DFT results

crystal & symmetry & functional & atomic volume [Å³ per atom] & experiment \\
\hline
monoclinic YScAl$_4$N$_6$ (yttrium scandium aluminum nitride) & Cm, #8 & PBEsol & 11.9 & - \\
metacinnabar (mercuric sulfide) & - & SevenNet-0 (machine-learned potential) & 27.1 & volume 25.05 Å³/atom (diffraction) \\
rhombohedral Sc$_3$BSn & R-3m, #166 & PBEsol & 19.5 & Sc3BSn (Pm-3m): volume 19.10 Å³/atom (diffraction) \\
rhombohedral PdBr$_2$ (palladium dibromide) & R-3m, #166 & rev-vdW-DF2 & 23.7 & PdBr2 (C2/c): volume 27.39 Å³/atom (diffraction) \\
wurtzite zinc telluride & - & MACE-MPA-0+D3(BJ) (machine-learned potential) & 28.7 & volume 27.59 Å³/atom (diffraction) \\
rhombohedral GaInPSb & R3m, #160 & PBE & 28.4 & - \\
zincblende gallium(III) nitride & F-43m, #216 & PBEsol & 11.4 & GaN (P63mc): volume 11.52 Å³/atom (diffraction) \\
alpha-Zr & P63/mmc & PBE & 23.3 & volume 23.28 Å³/atom (diffraction) \\
monoclinic SnGe$_2$N$_4$ & P2$_1$/m, #11 & MACE-MPA-0+D3(BJ) (machine-learned potential) & 13.8 & - \\
tetragonal Na$_2$K$_2$OICl & I4mm, #107 & r2SCAN & 28.5 & - \\
halite (table salt) & - & revPBE+D3(BJ) & 21.7 & volume 22.43 Å³/atom (diffraction) \\
rhombohedral ZrTi$_3$N$_4$ (zirconium titanium nitride) & R-3m, #166 & PET-MAD-S 1.6 (machine-learned potential) & 10.2 & - \\